Calculated properties

cubic UNiBa2O6 [No. 225] by r2SCAN+U → density 7.61 g/cc, E_compound − E_competing phases -11 meV atom⁻¹
10H-ZnS, (11-21) surface plane by DFT-r2SCAN → surface formation energy 0.62 J m⁻²
monoclinic Nb2Te3 [No. 11] by r2SCAN+rVV10 → formation energy from the elements -0.54 eV/atom
orthorhombic Nb2CaO4 [No. 60] by DFT-HSE06 → average volume per atom 12.5 Å^3/atom; vs measured: Nb2CaO4 (Pbcm): volume 12.55 Å³/atom (diffraction)